Crystal & Space group & System & Theory & Remark & Result & experiment \\
\hline
monoclinic AgCu4Al5 intermetallic & No. 12 & under uniaxial strain of +3.6% in the [010] direction & PBE+D3(BJ) & - & V/N 15 Å^3/atom & - \\
SrRuO3 & I4/mcm & +0.5% biaxial strain in the (001) plane & MACE-MPA-0 (machine-learned potential) & - & V/N 13 Å^3/atom & unstrained SrRuO3 (Pnma): volume 12.08 Å³/atom (diffraction) \\
tetragonal lead manganese titanium oxide PbMnTi2O6 & No. 123 & - & DFT-PBE & doubtful & orientationally averaged effective hole mass (harmonic average) 1.669 m_e & - \\
rhombohedral tantalum niobium carbide Ta3Nb2C5 & No. 166 & biaxially strained by +1% in the (0001) plane, cell otherwise fixed & DFT-PBEsol & - & DOS within ~0.2 eV of E_F 0.348 states/eV per atom; E(ε) − E(0) 5.215 meV per atom; half-trace of the in-plane stress tensor (compression negative) 7.572 GPa & - \\
rhombohedral LuSbO3 & No. 148 & - & MS2 & - & electron effective mass m* 0.64 m_e & - \\
monoclinic magnesium cadmium oxide MgCd4O5 & No. 8 & under uniaxial strain of +2% in the [010] direction & HSE03 & - & calculated lowest direct band-gap energy E_dir 1.316 eV & - \\
CuAu-type InGaAs2 & - & +3% strain along the [110] axis, no transverse cell relaxation & AM05 & without LO-TO splitting & maximum zone-center phonon frequency (no LO-TO splitting) 228 cm^-1 & - \\
SnSb2S2Te2 & - & sheet & DFT-PBEsol & - & electron effective mass m* 0.28 m_e & - \\
rhombohedral barium lanthanum titanium oxide BaLa2TiO6 & No. 155 & under an applied pressure of 8 GPa & DFT-PBE & - & V/N 16 Å^3/atom & - \\
cubic cesium bromide CsBr & No. 216 & - & DFT-PBEsol & - & E_form -1.8 eV/atom & CsBr (Pm-3m): formation enthalpy -400 kJ/mol (298 K) \\
Ti2AlN MAX phase & - & (10-10) biaxial strain, ε = +0.5% & DFT-PBEsol & - & V/N 13 Å^3/atom & - \\
orthorhombic Cd3TeS2 & No. 36 & under uniaxial strain of +2.4% in the [100] direction & DFT-r2SCAN & - & calculated energy gap 1.4 eV & - \\
monoclinic hafnium titanium tantalum oxide Hf2TiTaO8 & No. 3 & - & WC & doubtful & DOS within ~0.4 eV of E_F 0.305 states/eV per atom; spin polarisation of the electronic states near the Fermi level 76.16 % & - \\
monoclinic MoW3S2Se6 & No. 6 & - & rev-vdW-DF2 & doubtful: it includes the strain energy of another functional's geometry & E_form -0.7 eV/atom & - \\
rhombohedral gallium indium nitride Ga5InN6 & No. 146 & - & DFT-PBE & - & calculated energy gap 1.4 eV & - \\
In4Sb3P & P-43m & -0.75% uniaxial strain along [110] & MACE-MPA-0+D3(BJ) (machine-learned potential) & - & minimum optical phonon frequency ω_min at the Γ point (imaginary modes negative) 38.32 cm^-1 & - \\
monoclinic W2Mo2Se3Te5 & No. 6 & (001) biaxial strain, ε = +0.75% & PBE+D3(BJ) & - & DOS within ~0.4 eV of E_F 0.311 states/eV per atom; E(ε) − E(0) 1.440 meV per atom; half-trace of the in-plane stress tensor (compression negative) 1.326 GPa & - \\
rhombohedral cesium thallium niobium bromide Cs4TlNbBr12 & No. 166 & - & SCAN & doubtful & electron effective mass m* 2.67 m_e & - \\
tetragonal strontium zirconium tin oxide Sr2ZrSnO6 & No. 83 & (110) biaxial strain, ε = +1% & rigid-ion Morse (force field) & - & V/N 14 Å^3/atom & - \\
orthorhombic Ni3Cu3Sn2 intermetallic & No. 25 & - & SevenNet-0 (machine-learned potential) & - & minimum optical phonon frequency ω_min at the Γ point (imaginary modes negative) 77.99 cm^-1 & - \\
hexagonal PdBi intermetallic & No. 194 & - & DFT-PBE & - & V/N 23 Å^3/atom & volume 22.04 Å³/atom (diffraction) \\
orthorhombic tridymite (SiO2) & C2221 & +0.75% biaxial strain in the (001) plane & non-SCC DFTB (tight binding) & - & V/N 14 Å^3/atom & unstrained SiO2 (C2221): volume 15.08 Å³/atom (diffraction) \\
rhombohedral Mg2Zn3S3Se2 & No. 160 & - & PET-MAD-S 1.6 (machine-learned potential) & without LO-TO splitting & maximum zone-center phonon frequency (no LO-TO splitting) 393 cm^-1 & - \\
CdMnSeTe & Cm & - & DFT (LDA) & - & net magnetization 1.2 Bohr magnetons per atom & - \\
trigonal gallium aluminum nitride Ga3AlN4 & No. 156 & (0001) biaxial strain, ε = +1% & PET-OMat-S (machine-learned potential) & - & E(ε) − E(0) 2.926 meV per atom; half-trace of the in-plane stress tensor (compression negative) 4.042 GPa & - \\
4H-SiC & P63mc & -2.4% biaxial strain in the (0001) plane, other dimensions held & DFT-PBE & without LO-TO splitting & maximum zone-center phonon frequency (no LO-TO splitting) 928 cm^-1 & unstrained SiC (3C (zinc blende), F-43m): highest zone-centre phonon 797.5 cm⁻¹ (292 K, FTIR reflectance) \\
BaGeO3 & Amm2 & - & DFT-PBE & - & V/N 15 Å^3/atom & - \\
Ba2TiSnO6 & P4/mmm & +1% uniaxial strain along [001] & DFT-PBE & - & calculated lowest direct band-gap energy E_dir 2.577 eV & - \\
marcasite-type FeSe2 & - & - & WC & - & calculated lowest direct band-gap energy E_dir 0.729 eV & - \\
orthorhombic AgSbPCl & No. 38 & - & DFT (LDA) & - & DOS within ~0.2 eV of E_F 0.196 states/eV per atom & - \\
monoclinic tungsten vanadium silicide W2VSi3 & No. 8 & - & PET-OMAD-S (machine-learned potential) & - & minimum optical phonon frequency ω_min at the Γ point (imaginary modes negative) 122.7 cm^-1 & - \\
molybdenum sulfide MoS2 & - & 2D sheet, +1.2% equibiaxial in-plane strain & MACE-MPA-0 (machine-learned potential) & - & minimum optical phonon frequency ω_min at the Γ point (imaginary modes negative) 246.6 cm^-1 & - \\